Calculated properties

Formula	Space group	System	measured	Method	Atomic volume [Å³ per atom]
ordered In0.75Ga0.25Sb0.25As0.75	P3m1	-	-	optB88-vdW	30.1
body-centered cubic V	-	-	volume = 13.88 Å³/atom (diffraction)	rSCAN	13.2
Al2InBP4	R3m	-	-	LDA	19.0
Ba2Ca2SbTe2Cl	I4/mmm	-	-	AM05	36.8
YAgSSe	Cmm2	+2.25% uniaxial strain along [010]	-	PBEsol	22.4
MoRu4Co	R3	-0.8% biaxial strain in the (0001) plane	-	r2SCAN	13.2
Sn2MgO3	Pmm2	-	-	PBEsol	17.6
ordered SrScIn0.75Ga0.25	I4mm	[110] axis strained uniaxially by -2%	-	HISS	31.3